r²SCAN+rVV10 gives C5H2NCl5 in #1 a volume of 17.6 Å³ per atom.

r²SCAN+U predicts that Cr2AsO6 in P42/mnm has a volume of 9.5 Å³ per atom.

r²SCAN+rVV10 predicts that Ag2STeTl2 in #11 has a volume of 24.8 Å³ per atom.

r²SCAN+rVV10 gives F4KTc in #14 a volume of 16.1 Å³ per atom.

r²SCAN+rVV10 predicts that As3BiMn2Sr2 in #44 has a volume of 24.6 Å³ per atom.

DFT-r2SCAN predicts that RuSeV in #216 has a volume of 16.4 Å³ per atom.

As measured, AgHgO4V (C2) has a volume of 14.04 Å³/atom (293 K, diffraction). DFT-PBE gives AgHgO4V in #5 a volume of 15.0 Å³ per atom.

DFT-r2SCAN predicts that HLuSe in #187 has a volume of 15.6 Å³ per atom.

r²SCAN+rVV10 gives AgCl5Fe in #2 a volume of 24.9 Å³ per atom.

r²SCAN+rVV10 gives CsLuS4Sn in #11 a volume of 29.8 Å³ per atom.

DFT-PBE gives BP5RuSi2 in #1 a volume of 15.4 Å³ per atom.

r²SCAN+rVV10 predicts that Au3BaKSb2 in #166 (nonmagnetic calculation) has a volume of 30.6 Å³ per atom.

Experimentally, LuBO3 (R-3c) has a volume of 11.31 Å³/atom (diffraction). DFT-r2SCAN gives LuBO3 in Pnma a volume of 10.2 Å³ per atom.

Measurements on K2NaGaAs2 (Ibam) find a volume of 27.31 Å³/atom (diffraction). DFT-r2SCAN gives K2NaGaAs2 in Ibam a volume of 27.3 Å³ per atom.

DFT-r2SCAN gives CoF6Rh in #148 (nonmagnetic calculation) a volume of 10.8 Å³ per atom.

DFT-r2SCAN predicts that BPt6Si2 in #189 has a volume of 13.7 Å³ per atom.

DFT-PBE predicts that CsFe2S2 in I4/mmm has a volume of 19.4 Å³ per atom.

DFT-r2SCAN gives C6CaCs2FeN6 in #225 a volume of 20.1 Å³ per atom.

r²SCAN+rVV10 predicts that Bi2I2O8Th3 in #139 has a volume of 18.5 Å³ per atom.

DFT-PBE gives Te2W in #62 a volume of 29.4 Å³ per atom.

r²SCAN+rVV10 predicts that BiO2Tl in #129 has a volume of 19.6 Å³ per atom.

DFT-HSE06 predicts that CsO8S2Sc in #164 has a volume of 17.5 Å³ per atom.

DFT-PBE gives Ge2Li15Mg2 in #166 a volume of 17.6 Å³ per atom.

r²SCAN0 predicts that F7K3Mg2 in #139 has a volume of 13.6 Å³ per atom.